Simulation summary

Crystal & Symmetry & Case & lab value & Theory & Remark & Result \\
\hline
cubic BaFeO$_3$ & - & - & - & PBEsol & - & calculated energy gap 0.00 eV \\
TaNbN$_2$ & P$\bar{6}$ & -0.5% biaxial strain in the (0001) plane & - & PBEsol & - & out-of-plane strain ε$_⊥$ for the (0001) orientation 0.260 % \\
Si6C5Ge & Cm & at 12 GPa & - & PBE & - & maximum distance from Ge to its first-shell neighbors 2.226 angstrom; volumetric change -6.096 % \\
PtAgCuAl & Pmmm & -1% biaxial strain in the (001) plane & - & PBEsol & - & unit-cell parameter a 3.542 angstrom; length of lattice vector b 3.832 angstrom; c-axis lattice parameter 4.138 angstrom; D$_{calc}$ 11.63 g/cm³; mean nearest-neighbour (NN) spacing 2.609 angstrom; shortest bond length from Ag to its first coordination sphere 2.609 angstrom \\
wurtzite gallium arsenide & P6$_3$mc & +3.6% uniaxial strain along [11-20] & unstrained GaAs (P63mc): a = 3.989, c = 6.564 Å (powder); unstrained GaAs (zincblende, F-43m): density 5.36 g/cm³ & PBE & - & unit-cell parameter a 4.070 angstrom; c-axis lattice parameter 6.671 angstrom; D$_{calc}$ 4.908 g/cm³; mean nearest-neighbour (NN) spacing 2.496 angstrom; shortest bond length from Ga to its first coordination sphere 2.496 angstrom; maximum distance from Ga to its first-shell neighbors 2.528 angstrom \\
ReNbS$_2$Te$_2$ & - & 2D sheet, +3.6% biaxial strain in its plane & - & PBEsol & doubtful & electron affinity 4.07 eV \\
Mg$_4$Se$_3$S$_5$ & P1 & - & - & PBE & - & average electron effective mass 0.18 m_0 \\
FeCoPtNi & Pmmm & -1% biaxial strain in the (001) plane & - & PBEsol & - & average DOS within approximately ±0.2 eV of the Fermi level 0.698 states/eV per atom; electron spin polarization in an energy window around E$_F$ -38.19 %; maximum atom-resolved spin moment 2.815 μB; strain energy 2.768 meV per atom; average in-plane stress (tensile positive) -3.489 GPa \\
HfSSe & P2$_1$/m & +0.8% uniaxial strain along [001] & - & PBE+D3(BJ) & - & unit-cell parameter a 5.963 angstrom; length of lattice vector b 3.655 angstrom; c-axis lattice parameter 6.374 angstrom; D$_{calc}$ 6.923 g/cm³; mean nearest-neighbour (NN) spacing 2.576 angstrom; shortest bond length from Hf to its first coordination sphere 2.530 angstrom \\
Pb$_2$SiC & Pmm2 & - & - & rev-vdW-DF2 & - & maximum distance from Pb to its first-shell neighbors 3.172 angstrom \\
MnWB$_2$ & Amm2 & - & - & PET-OMat-S (machine-learned potential) & - & E$_{form}$ -0.42 eV per atom \\
PtCuTi & F-43m & - & - & PBEsol & - & net magnetic moment μ 0.29 μB per atom \\